Simulation summary

orthorhombic perovskite strontium molybdenum trioxide in Imma, +1.6% (001) biaxial strain | HSE03 | mean atomic volume 12.6 Å³/atom
HfZr2PtSe8 in P2/m | HSE06+D3(BJ) | calculated electronic band gap 1.03 eV
Cu-Ag compound CuAg in Pmma | HISS | density of states within about 0.2 eV of the Fermi energy 0.249 states/eV per atom
V-W compound VW$_8$ in I4/mmm | PET-OMat-S (machine-learned potential) | mean atomic volume 15.9 Å³/atom
Sr-Ru-Cu-Zn compound Sr$_2$RuCuZn$_6$ in C2/m, +2% (001) biaxial strain | WC | density of states within about 0.2 eV of the Fermi energy 0.452 states/eV per atom
In$_4$Al$_2$SbAs$_5$ in P3m1 | DFT-PBEsol | shear modulus (VRH average) 26.16 GPa | Hill Young's modulus E$_H$ 68.00 GPa | stiffness matrix element C11 91.84 GPa | stiffness matrix element C12 41.35 GPa | stiffness matrix element C13 32.50 GPa | stiffness matrix element C33 113.7 GPa
ScSb3Se4Te2 in Cm, -1% uniaxial strain along [010] | r²SCAN+D3(BJ) | calculated E$_g$^dir 0.828 eV
nickel gold selenide Ni$_3$AuSe in Pm-3m | r²SCAN+rVV10 | formation energy from the elements 0.40 eV/atom
MoN in P63/mmc, +1.6% uniaxial strain along [1-100] | DFT (LDA) | density of states within about 0.2 eV of the Fermi energy 0.401 states/eV per atom
AgCNS in C2/c, -3% uniaxial strain parallel to [100] | DFT-r2SCAN | lattice parameter a 8.403 Å | length of lattice vector b 8.186 Å | c 8.260 Å | volumetric mass density 3.886 g/cc | mean distance to the closest neighbouring atom 1.524 Å | minimum first-shell distance around S 1.638 Å [experiment: AgCNS (C2/c): a = 8.774, b = 7.972, c = 8.182 Å (X-ray diffraction, on the paper's own axes); unstrained AgCNS (C2/c): density = 3.746 g/cm³]
CS$_{14}$ in R-3m, under 6 GPa | r²SCAN+D3(BJ) | lattice parameter a 9.850 Å | c 10.73 Å | volumetric mass density 2.547 g/cc | mean distance to the closest neighbouring atom 1.943 Å | minimum first-shell distance around C 1.549 Å | largest C–ligand distance in the first coordination shell 1.549 Å [experiment: CS14 (R-3m) at ambient pressure: a = 10.668, c = 11.551 Å (diffraction)]
C2H6Zn in P21/c | DFT (LDA) (remark: doubtful) | directionally averaged hole effective mass (harmonic mean) 1.927 m_0
Cd$_7$HgS$_7$Se in R3m | Stillinger-Weber (force field) | compression modulus 60 GPa
HfCr6Ge6 in P6/mmm | DFT-PBE | mean atomic volume 14.0 Å³/atom
Ta-V-Cr-Rh compound Ta$_2$V$_2$CrRh in P-1 | DFT-r2SCAN | mean atomic volume 14.7 Å³/atom
Ru-Pt-Ni-Al compound RuPt$_2$NiAl$_4$ in Cmmm | DFT-r2SCAN | density of states within about 0.2 eV of the Fermi energy 0.317 states/eV per atom